First-principles data

Compound	Space group	Method	Remark	Formation enthalpy [eV atom⁻¹]	lab value
strontium nitride chloride	R-3m, No. 166	PBE+D3(BJ)	-	-1.59	-
SrTaTe3	P6_3/mmc, No. 194	PET-OMat-S (machine-learned potential)	-	-0.68	-
Sr2HfPbO6	Fm-3m	DFT (PBE)	-	-2.47	-
Cs4SnGeCl12	R-3m, No. 166	DFT-LDA	doubtful: it includes the strain energy of another functional's geometry	-1.70	-
LiAgF2	R-3m, No. 166	PBE+D3(BJ)	doubtful: it includes the strain energy of another functional's geometry	-1.97	-
PbHgSSe	R3m, No. 160	PET-MAD-S 1.6 (machine-learned potential)	doubtful: it includes the strain energy of another functional's geometry	-0.32	-
Mn2ZrTiO6	R3, No. 146	DFT (PBE)	not the ground state	-2.49	-
hafnium titanate	Pc, No. 7	DFT (PBE)	-	-3.22	HfTiO4 (orthorhombic alpha-PbO2 type, disordered, Pbcn): formation enthalpy = -2034 kJ/mol (powder, 298 K, oxide-melt solution calorimetry with tabulated oxide enthalpies)